Calculated properties

We ran r²SCAN on BaCoOS (space group Cmcm) and found that its maximum local magnetic moment is 2.19 Bohr magnetons, its spontaneous magnetization is 0.00 T and its FM stabilisation energy against the most favourable competing order is -124 meV per magnetic atom. In experiments on BaCoOS (Cmcm), the ordered moment is 2.75 μB (orthorhombic, BaZnSO type, for Co, neutron powder diffraction).

We ran r²SCAN+D4 on Si2H5Cl3 (space group #1) and found that its mean atomic volume is 18.7 A^3/atom.

We ran r²SCAN+rVV10 on Mg2RuCuAs2 (space group #129) (without spin polarization) and found that its ρ is 6.02 g/cc, its cohesive energy is 3.87 eV atom⁻¹ and its Fermi-level density of states is 0.286 per eV per atom.

When Li2Ti2WOF14 (space group #5) is calculated with r²SCAN+rVV10, the enthalpy of formation is -3.36 eV atom⁻¹.

When TaWNi2B2 (space group #11) is calculated with GGA-PBE, the magnetic moment is 0.00 Bohr magnetons per atom.

We ran r²SCAN on NbZn (space group #221) and found that its magnetic moment is 0.00 Bohr magnetons per atom.

When Na2Bi (space group #190) is calculated with r²SCAN, the ρ is 4.83 g/cc, the decomposition energy (negative if stable) is 7 meV per atom, the cohesive energy is 1.94 eV atom⁻¹ and the Fermi-level density of states is 0.21 per eV per atom.

We ran r²SCAN+rVV10 on TlC6F (space group #156) and found that its mean atomic volume is 13.1 A^3/atom.

When potassium tetrachloropalladate (space group #139) is calculated with HSE, the computed min. direct gap is 3.24 eV. Experimentally, K2PdCl4 (P4/mmm) has an optical gap of 1.83 eV (single crystal, 8 K, optical absorption).

When K2Ag2SiTe4 (space group #13) is calculated with r²SCAN+rVV10, the magnetic moment is 0.00 Bohr magnetons per atom.

We ran r²SCAN+rVV10 on TlAlTi2O6 (space group Cm) and found that its magnetic moment is 0.00 Bohr magnetons per atom.

We ran HSE on aluminium phosphate (space group #4) and found that its enthalpy of formation is -2.78 eV atom⁻¹. Experiment gives AlPO4 (hexagonal, P3121) a formation enthalpy of -1734 kJ/mol (298.15 K).

We ran r²SCAN+rVV10 on In2Th3I14 (space group C2) and found that its magnetic moment is 0.00 Bohr magnetons per atom.

When sodium trichloride (space group #63) is calculated with r²SCAN, the mean atomic volume is 26.0 A^3/atom.

When WNiSi (space group Cmcm) is calculated with r²SCAN, the magnetic moment is 0.00 Bohr magnetons per atom.

When pyrochlore Ca2Ru2O7 is calculated with r²SCAN, the enthalpy of formation is -1.97 eV atom⁻¹.

We ran r²SCAN on CeIr3B2 (space group P6/mmm) and found that its shear modulus μ is 125.2 GPa and its E is 323 GPa.

When B7PO12 (space group #1) is calculated with GGA-PBE, the computed min. direct gap is 5.24 eV.

We ran r²SCAN on CuMn4Ti3O12 (space group P1) and found that its mean atomic volume is 10.4 A^3/atom.

We ran r²SCAN on LiNiB (space group #14) and found that its enthalpy of formation is -0.35 eV atom⁻¹.

When Sr2CrRuO6 (space group #36) (transition: Curie) is calculated with r²SCAN linear response, the Curie-Weiss temperature from linear response is -1070 K and the magnon band width W_mag (linear-response method) is 236 meV.

When Na3Ca3AlP4 (space group P63mc) is calculated with r²SCAN, the computed min. direct gap is 1.55 eV.

When AgGaTe2 (space group P-4m2) is calculated with HSE06 with spin-orbit coupling, the computed E_gap is 0.31 eV. In the lab, AgGaTe2 (chalcopyrite, I-42d) shows a band gap of 1.35 eV.

We ran r²SCAN+rVV10 on AgHgNiCl6 (space group #7) and found that its mean atomic volume is 22.4 A^3/atom.

We ran r²SCAN on EuMgAlO4 (space group #160) and found that its mean atomic volume is 12.2 A^3/atom.

When Tl2SnTeBr2 (space group #156) is calculated with r²SCAN, the mean atomic volume is 35.9 A^3/atom.

We ran r²SCAN on ordered CsBr0.5Cl0.5 (space group #166) and found that its mean atomic volume is 45.9 A^3/atom.

We ran GGA-PBEsol on Zr2O (space group P-3m1) and found that its mean atomic volume is 15.7 A^3/atom.

We ran GGA-PBE on TbPd5In4 (space group #12) and found that its shear modulus μ is 27 GPa and its E is 75 GPa.

We ran r²SCAN on TiVIn2 (space group #123) and found that its mean atomic volume is 18.7 A^3/atom.

When TlFeCl4 (space group #8) is calculated with r²SCAN+U+rVV10, the mean atomic volume is 26.7 A^3/atom.

When LaEuO2S (space group P3m1) is calculated with r²SCAN, the computed min. direct gap is 0.08 eV.